Calculated properties

At the SevenNet-0+D3(BJ) (machine-learned potential) level, gallium monosulfide in R-3m ((0001) in-plane biaxial strain of -1.2%) (remark: without LO-TO splitting) shows a top optical phonon of 346 cm⁻¹. Measurements on GaS (3R rhombohedral R-3m) find a highest zone-centre phonon of 362 cm⁻¹ (film, Raman).